At the M06-HF level, tetragonal AgNaIn2Te4 [I-42m] shows a calculated lowest direct band-gap energy E_dir of 5.802 eV and a median ħω of optical transitions of 9.936 eV.

At the HSE06 level, triclinic HgMg2Zn2STe4 [P1] shows a calculated lowest direct band-gap energy E_dir of 1.940 eV.

According to r²SCAN, monoclinic Cs2Rb2Ag2PAs [Pm] has a calculated lowest direct band-gap energy E_dir of 1.334 eV.

At the PBEsol+D3(BJ) level, rhombohedral HgZn3S2Se2 [R3m] (biaxial ε∥ = +2%, (0001) plane) (remark: doubtful: the gap is so narrow that the bands may be crossed or inverted) shows a calculated lowest direct band-gap energy E_dir of 0.101 eV.

Experiment gives unstrained SnBr2 (Pnma) a band gap of 3.4 eV (powder, 300 K, diffuse reflectance). According to DD-r²SCANH, orthorhombic SnBr2 [Pnma] (-3% [001] uniaxial strain) has a calculated lowest direct band-gap energy E_dir of 3.624 eV.

At the HSE12s level, hexagonal LaFCl2 [P6_3/mmc] shows a calculated lowest direct band-gap energy E_dir of 6.129 eV.

According to MS0, orthorhombic CH2ClI [Pna2_1] has a calculated lowest direct band-gap energy E_dir of 4.090 eV.

According to HSE06+D3, trigonal Hf4SnS5Se5 [P3m1] has a calculated lowest direct band-gap energy E_dir of 1.896 eV.